Computed values

Formula  Symmetry  System  Functional  Remark  Result  measured
Ag4Al  Immm  -  optPBE-vdW  -  cell volume per atom 17.5 Å³ per atom  -
Ga4PAs2Bi  Amm2  -  PET-OMAD-S (machine-learned potential)  without LO-TO splitting  ω_max(Γ) 317 1/cm  -
AlVO4  F-43m  -  r2SCAN-L  doubtful  hole eff. mass (directional harmonic avg.) 1.879 mₑ  -
Na2In2TeSe3  C2  same cell size and shape as Ag2In2TeSe3  DFT (r2SCAN)  -  average distance from each atom to its closest neighbor 2.629 angstrom; mean bond length between the Na site and its 4 nearest neighbours 2.791 angstrom  -
Hf2TiGeC4  P3m1  -  DFT (PBEsol)  -  Debye temperature from elastic constants 342.7 K  -
ScPd2Ga2  P-3m1  -  DFT (r2SCAN)  -  electronic density of states near the Fermi level (within about 0.2 eV) 0.304 states/eV per atom; free-carrier plasma energy averaged over all directions 5.008 eV; intraband plasma energy for polarisation parallel to the basal plane 4.168 eV; ħω_p,c 6.363 eV; ⟨ρλ⟩ (orientational average) 15.33 10⁻¹⁶ Ω m²; product of resistivity and electron mean free path in the ab plane 22.33 10⁻¹⁶ Ω m²  -
D022 TaAl3  I4/mmm  under biaxial strain of -1.5% in the (100) plane  hybrid DFT (HSE06)  without LO-TO splitting  ω_max(Γ) 374 1/cm  -
hexagonal Sb2Te  -  -  vdW-DF-cx  -  theoretical VBM–CBM gap 0.00 eV  -
HfZrTa2Si2  Cm  -  DFT (PBEsol)  -  formation energy -0.69 eV/atom  -
BeZnSi2Sb3P  P1  -  DFT (r2SCAN)  -  conduction-band effective mass 0.44 mₑ  -
InGaZnO4  R3m  ε_biax = -3% in the (0001) plane, all other strains zero  hybrid DFT (HSE06)  -  theoretical smallest valence-to-conduction band gap at the same k-point 3.193 eV  unstrained InGaZnO4 (R-3m): band gap = 3.27 eV (powder, optical gap)
Be4Te3O  Amm2  -  TM  doubtful: the cell and its end members may not have kept one structure  ΔH_mix relative to BeO (P42/mnm) and BeTe (P42/mnm) 384.3 meV per atom  -
HgF  I4/mmm  -  hybrid DFT (HSE06)  -  theoretical VBM–CBM gap 2.00 eV  -
In2BP3  I-4m2  -  PET-OMat-S (machine-learned potential)  -  formation energy 0.05 eV/atom  -
LaAgMo2O8  I-4  at 15 GPa  DFT (r2SCAN)  -  static ε_r 14.4  -
Sr3STe2  P-3m1  -  MGGAC  -  conduction-band effective mass 0.39 mₑ  -
Zr4SnC2Se  P-6m2  -  optB86b-vdW  -  formation energy -1.11 eV/atom  -
ScIn3O6  R3  -  DFT (LDA)  -  ε_∞ (isotropic average) 4.822; isotropically averaged refractive index n(λ → ∞) 2.196; n_e − n_o -0.067  -
Sc2HfO2  Immm  -  DFT (PBEsol)  -  Debye temperature from elastic constants 443.0 K  -
Cu2HgSnSe3Te  Cm  under biaxial strain of -1.5% in the (010) plane  DFT (PBEsol)  -  softest optical mode frequency at q = 0 (negative if unstable) 32.19 1/cm  -
Ga3Al2P4Bi  R3m  -  SOGGA  -  formation energy -0.25 eV/atom  -
PbS  P21/m  at 3 GPa  DFT (r2SCAN)  doubtful  static ε_r 30.5  PbS (Fm-3m) at ambient pressure: static permittivity = 170
Ti2WB6  R-3m  -  hybrid DFT (HSE06)  -  softest optical mode frequency at q = 0 (negative if unstable) 210.8 1/cm  -
cubic GeTe  -  -  PET-MAD-S 1.6 (machine-learned potential)  doubtful: it includes the strain energy of another functional's geometry  structural energy difference relative to the R3m form 27.50 meV per atom  -